formula, space group, functional, ΔEf [eV atom⁻¹], expt.
BiSeI, Pnma, PBE0, -0.46, "formation enthalpy = -102.7 kJ/mol, or -0.3548 eV/atom (powder, 298 K, EMF of concentration cells)"
Ba4B11O20F, Cmc21, revPBE, -2.57, -